Computed values

Crystal & Space group & lab value & Theory & Remark & Highest zone-center phonon frequency [cm⁻¹] \\
\hline
iron(III) niobate (FeNbO$_{4}$) & No. 14 & FeNbO4 (monoclinic, ordered wolframite type, P2/c): highest zone-centre phonon 818 cm⁻¹ (powder, Raman) & r2SCAN+U & without LO-TO splitting & 839 \\
Mn6Ti5Ge7O30 & P-1 & - & r2SCAN+U & without LO-TO splitting & 906 \\
Zn$_{8}$Si$_{18}$O$_{41}$(BO$_{3}$)$_{2}$ & No. 5 & - & r2SCAN & without LO-TO splitting & 1429 \\
strontium hafnate (SrHfO$_{3}$) & No. 167 & - & r2SCAN & without LO-TO splitting & 825 \\